crystal	space group	system	method	remark	mean atomic volume [Å3/atom]	measured
Pb2SeTe	Pm	-	r2SCAN	-	32.3	-
GeIn2S2Te2	Imm2	-	PBE	-	26.8	-
rutile GeO2	P42/mnm	-3% biaxial strain in the (001) plane	PBE	-	9.4	unstrained GeO2 (P42/mnm): volume = 9.23 Å³/atom (diffraction)
lead chromium oxide PbCrO3	Pm-3m	-	PBEsol	not the ground state	11.2	-
tantalum vanadium oxide Ta3VO10	Pm	-	LDA	-	15.8	-
zirconium titanium germanide ZrTi9Ge6	Amm2	+1.6% (010) biaxial strain	r2SCAN	-	16.8	-
MgHgO2	P3m1	-	PET-OMat-S (machine-learned potential)	-	15.0	-
Cu-Zn-Sn compound CuZn3Sn2	Pmm2	-	LDA	-	18.0	-